DFT results

Task: estimate the r²SCAN result for YThCo4B4 (space group P4/mmm, #123).
Answer: cell volume per atom 12.2 Å³ per atom

Task: estimate the r²SCAN result for CrNi2B4 (space group Immm, #71).
Answer: cell volume per atom 7.8 Å³ per atom

Q: What does r2SCAN+U give for CrF3 (space group R-3c, #167)?
A: The calculated min. direct gap is 3.56 eV.

Q: What does r2SCAN+rVV10 give for BaSeF6 (space group R-3m, #166)?
A: The magnetic moment per atom is 0.00 μB per atom.

Task: estimate the r²SCAN result for GaTeI (space group R3m).
Answer: exfoliation energy per unit area 4.8 meV/Å²

Task: estimate the GGA-PBE result for chalcopyrite CuAlS2 (space group I-42d, #122).
Answer: calculated density 3.42 g/cm³, decomposition energy ΔEd (compound minus competing phases) -69 meV per atom and cohesive energy Ec 4.09 eV atom⁻¹
When it is measured, the density is 3.47 g/cm³ (chalcopyrite).

Q: What does GGA-PBEsol give for KHgBO3 (space group P2_1/m, #11)?
A: The calculated density is 5.30 g/cm³.

Q: What does r²SCAN give for BaCoOS (space group Cmcm, #63)?
A: The calculated density is 5.29 g/cm³, the decomposition energy ΔEd (compound minus competing phases) is 15 meV per atom and the cohesive energy Ec is 4.95 eV atom⁻¹.

Task: estimate the r²SCAN result for ScCoSi (space group Pnma, #62).
Answer: maximum local magnetic moment 0.59 Bohr magnetons, μ_0M_s 0.00 T, abs(P(EF)) 0.0 % and magnetic energy difference ΔE = E_other − EFM (lowest-energy other order) -6 meV per magnetic atom

Q: What does r2SCAN with spin-orbit coupling in second variation give for WMn2B2 (space group P4_2/mnm, #136)?
A: The MCA constant K at the r²SCAN level is -3.99 MJ/m³, the magnetic anisotropy energy (MAE) per magnetic atom calculated with the r²SCAN functional is -0.618 meV and the r2SCAN m_orb at the site with the largest local moment is 0.031 Bohr magnetons.

Q: What does r2SCAN+rVV10 give for K3BiTe3 (space group P2_13, #198)?
A: The cell volume per atom is 38.7 Å³ per atom.
In the lab, it shows a volume of 39.82 Å³/atom (diffraction).

Task: estimate the GGA-PBE result for CsBa2Ta3O8S2 (space group P4/mmm).
Answer: calculated min. direct gap 1.35 eV